Simulation summary

Within r²SCAN, ordered Ga₀.₅Al₀.₅N [R3̄m] (under 16 GPa pressure) is found to have an average volume per atom of 8 Å^3/atom.
Within r²SCAN, PtCd₂ [Fm3̄m] is found to have an average volume per atom of 22 Å^3/atom.
InAl2As3 [Imm2] (-1.2% biaxial strain in the (001) plane) was studied in HSE, where its average volume per atom equals 24 Å^3/atom.
Within HISS, Hg₂Cd₃S₄Se [R3m] (+3% (0001) biaxial strain) is found to have an average volume per atom of 27 Å^3/atom.
Within GGA-PBEsol, Sc₂O₂Te [P3̄m1] is found to have an average volume per atom of 16 Å^3/atom.
Within SOGGA11, NiSnP [F4̄3m] is found to have an average volume per atom of 18 Å^3/atom.
Au₂AgZn [P4/mmm] was studied in GGA-PBEsol, where its average volume per atom equals 16 Å^3/atom.
Within Stillinger-Weber (force field), Cd₄Zn₂SeS₃Te₂ [C2] (-4.5% (001) biaxial strain) is found to have an average volume per atom of 25 Å^3/atom.
CsF₂ [I4/mmm] was studied in r2SCAN+SOC, where its average volume per atom equals 21 Å^3/atom.
Within GGA-PBEsol, phi-AgIn₂ (under 2 GPa pressure) is found to have an average volume per atom of 21 Å^3/atom. When AgIn2 (I4/mcm) at ambient pressure is measured, the volume is 22.17 Å³/atom (diffraction).
Within r²SCAN, TiAl₃Co₄ [Im3̄m] is found to have an average volume per atom of 12 Å^3/atom.
TiAu₄ [I4/m] was studied in r2SCAN-L, where its average volume per atom equals 17 Å^3/atom.
Sc6Sn2SiTe3 [C2/m] (at 1 GPa) was studied in GGA-PBEsol, where its average volume per atom equals 23 Å^3/atom.
Within GGA-PBEsol, ZrAuGa [P63mc] is found to have an average volume per atom of 18 Å^3/atom.
Within PET-OMat-S (machine-learned potential), LaTa₂Ru₃ [P4/mmm] is found to have an average volume per atom of 18 Å^3/atom.
ε-ZrH₂ was studied in r²SCAN, where its average volume per atom equals 9 Å^3/atom. When it is measured, the volume is 9.13 Å³/atom (diffraction).